DFT results

We ran MS1 on HgLaO$_{6}$I in #149 and found that its volume is 15.2 Å³ per atom.

When HgAg$_{2}$Se$_{4}$ in #88 is calculated with GGA-PBEsol, the volume is 22.3 Å³ per atom.

When CuRhMo$_{2}$ in #47 is calculated with GAM, the volume is 14.4 Å³ per atom.

When barium stannate (BaSnO$_{3}$) in #12 is calculated with PET-MAD-S 1.6 (machine-learned potential), the volume is 16.7 Å³ per atom. As measured, BaSnO3 (Pm-3m) has a volume of 13.87 Å³/atom (diffraction).

When lanthanum oxytelluride (La$_{2}$O$_{2}$Te) in #139 is calculated with PET-OMAD-S (machine-learned potential), the volume is 21.2 Å³ per atom. When La2O2Te (I4/mmm) is measured, the volume is 22.13 Å³/atom (diffraction).

We ran r²SCAN on SnSrSeTe in #25 and found that its volume is 33.7 Å³ per atom.

We ran r2SCAN+rVV10 on BiInScO$_{2}$ in #107 and found that its volume is 18.0 Å³ per atom.

When MgTe in R-3m (+0.5% biaxial strain in the (0001) plane) is calculated with rev-vdW-DF2, the volume is 33.4 Å³ per atom. In experiments on unstrained MgTe (P63mc), the volume is 32.42 Å³/atom (diffraction).

We ran r2SCAN+SOC on Ga$_{3}$Al$_{2}$N$_{4}$P in #44 and found that its volume is 12.5 Å³ per atom.

We ran r²SCAN on MgMoN2 in P63/mmc (+2% uniaxial strain along [0001]) and found that its volume is 9.8 Å³ per atom. Experimentally, unstrained MgMoN2 (P63/mmc) has a volume of 9.68 Å³/atom (298 K, diffraction).

When GePb$_{5}$C$_{2}$ in #156 is calculated with GGA-PBEsol, the volume is 25.2 Å³ per atom.

We ran PET-OMAD-S (machine-learned potential) on PdHf$_{2}$Te$_{6}$ in #148 and found that its volume is 27.9 Å³ per atom.

When Ga$_{4}$P$_{2}$AsSb in #121 is calculated with LDA, the volume is 22.4 Å³ per atom.

We ran r²SCAN on strontium zinc oxide (SrZnO$_{2}$) in #166 (-2% (10$\bar{1}$0) biaxial strain) and found that its volume is 18.4 Å³ per atom. In the lab, unstrained SrZnO2 (Pnma) shows a volume of 13.90 Å³/atom (diffraction).

When Hg$_{3}$Cd$_{2}$STe$_{4}$ in #8 is calculated with PET-MAD-S 1.6+D3(BJ) (machine-learned potential), the volume is 32.6 Å³ per atom.

When VCsOBr$_{2}$Cl$_{2}$ in #5 is calculated with HSE, the volume is 33.0 Å³ per atom.

We ran GGA-PBEsol on Cd$_{2}$Mg$_{2}$SeS$_{3}$ in #25 and found that its volume is 19.3 Å³ per atom.

We ran vdW-DF on In$_{2}$PdPtTi$_{2}$ in #187 and found that its volume is 18.6 Å³ per atom.

We ran WC on zirconium disulfide (ZrS$_{2}$) in #227 and found that its volume is 22.8 Å³ per atom.

When stannite Cu2HgSiTe4 in I-42m (+1% biaxial strain in the (110) plane) is calculated with GGA-PBEsol, the volume is 27.6 Å³ per atom.

When Zn$_{4}$TeSeCl$_{4}$ in #12 is calculated with HSE06+D3(BJ) (remark: doubtful: it relaxed to a cell whose proportions differ from the given one's by over 8%), the volume is 20.9 Å³ per atom.

When alpha-zirconium monosilicide is calculated with r²SCAN, the volume is 17.7 Å³ per atom. When it is measured, the volume is 17.41 Å³/atom (diffraction).

When PbSn$_{4}$SeTe$_{4}$ in #8 is calculated with GAM (remark: doubtful: it relaxed to a cell whose proportions differ from the given one's by over 8%), the volume is 38.7 Å³ per atom.

When CuNa$_{2}$AsTe$_{4}$ in #121 is calculated with HISS, the volume is 33.5 Å³ per atom.